First-principles data

Na2Te (Pnma) by PBE → mean atomic volume 30.0 Å^3/atom; vs measured: Na2Te (Fm-3m): volume = 32.42 Å³/atom (diffraction)
TaMoN (P4/nmm), (110) plane strained biaxially by -1.5% by MACE-MPA-0 (machine-learned potential) → mean atomic volume 12.0 Å^3/atom; vs measured: unstrained TaMoN (P4/nmm): volume = 12.34 Å³/atom (diffraction)
Ta2CGe (R-3m) by PET-MAD-S 1.6 (machine-learned potential) → mean atomic volume 14.2 Å^3/atom
Ta2TiC3 (P-3m1) by PBE → mean atomic volume 10.9 Å^3/atom
TaCu5 (R-3c) by LDA → mean atomic volume 12.1 Å^3/atom
YTe (P-6m2) by PET-OMAD-S (machine-learned potential) → mean atomic volume 28.3 Å^3/atom; vs measured: YTe (Fm-3m): volume = 28.57 Å³/atom (diffraction)
CaFeSi2O6 (C2/c), -2.25% [001] uniaxial strain by PBEsol → mean atomic volume 10.9 Å^3/atom; vs measured: unstrained CaFeSi2O6 (C2/c): volume = 11.23 Å³/atom (100 K, diffraction)
WVO4 (P21/c), opposite spins on successive (001) layers by PBE → mean atomic volume 10.9 Å^3/atom
In6P3As2Sb (P-4m2), at 6 GPa by GFN1-xTB (tight binding) → mean atomic volume 26.0 Å^3/atom
Ca6N2SbAs (Fm-3m) by PET-OMat-S (machine-learned potential) → mean atomic volume 22.4 Å^3/atom
CuAlO2 (R-3m) by PET-OMAD-S (machine-learned potential) → mean atomic volume 9.2 Å^3/atom; vs measured: volume = 10.04 Å³/atom (diffraction)
Fe5ZnO8 (F-43m) by PBEsol → mean atomic volume 10.3 Å^3/atom
ThNi2Ge2 (I4/mmm), (001) plane strained biaxially by +0.75% by PBEsol → mean atomic volume 16.5 Å^3/atom
TaNb2Co3 (P4/mmm), ferromagnetic by PBEsol → mean atomic volume 14.1 Å^3/atom
zinc-blende GaAs, -1% [001] uniaxial strain by WC → mean atomic volume 23.0 Å^3/atom; vs measured: unstrained GaAs (F-43m): volume = 22.59 Å³/atom (diffraction)
AgNi2Sb (R-3m), at 4.5 GPa by r2SCAN → mean atomic volume 14.5 Å^3/atom
PtNi3Si4 (P4/mmm) by PET-OMat-S (machine-learned potential) → mean atomic volume 12.1 Å^3/atom
α-SnO (P4/nmm), (001) plane strained biaxially by +0.5% by optB88-vdW → mean atomic volume 19.7 Å^3/atom; vs measured: unstrained SnO (P4/nmm): volume = 17.46 Å³/atom (diffraction)
Ba2TiNbO6 (P4/mmm), (001) plane strained biaxially by -1% by PET-OMat-S (machine-learned potential) → mean atomic volume 13.6 Å^3/atom
Hf3VCN3 (I4mm), +1% biaxial strain in the (001) plane by PBE (remark: doubtful) → mean atomic volume 11.5 Å^3/atom
CsCl-type RuSi (Pm-3m) by PBEsol → mean atomic volume 12.3 Å^3/atom
SnSi3O8 (C2) by SevenNet-0+D3(BJ) (machine-learned potential) → mean atomic volume 14.6 Å^3/atom
InScMn2O6 (P-3m1), ferromagnetic by PBEsol → mean atomic volume 11.2 Å^3/atom
HfTi7Si7Ge (Pm), (001) plane strained biaxially by +1.5% by PET-OMat-S (machine-learned potential) → mean atomic volume 15.7 Å^3/atom
Pb2TiRuO6 (P4/mmm) by MACE-MPA-0 (machine-learned potential) → mean atomic volume 12.7 Å^3/atom
YAgO3 (P63cm), at 8 GPa by PBE → mean atomic volume 13.3 Å^3/atom
Cu6TaNbTe8 (P-42m) by PBEsol → mean atomic volume 25.1 Å^3/atom
ZnCdSeTe (P3m1) by Stillinger-Weber (force field) → mean atomic volume 28.0 Å^3/atom
BiTe (Fm-3m) by PBE+D3(BJ) → mean atomic volume 32.9 Å^3/atom; vs measured: volume = 33.85 Å³/atom (diffraction)
Ti3PtSi4 (Pm), (010) plane strained biaxially by -0.75% by PET-OMAD-S (machine-learned potential) → mean atomic volume 14.4 Å^3/atom
2H-SiGe by PBEsol → mean atomic volume 21.4 Å^3/atom
HfVSi2 (Pmmm) by r2SCAN → mean atomic volume 15.0 Å^3/atom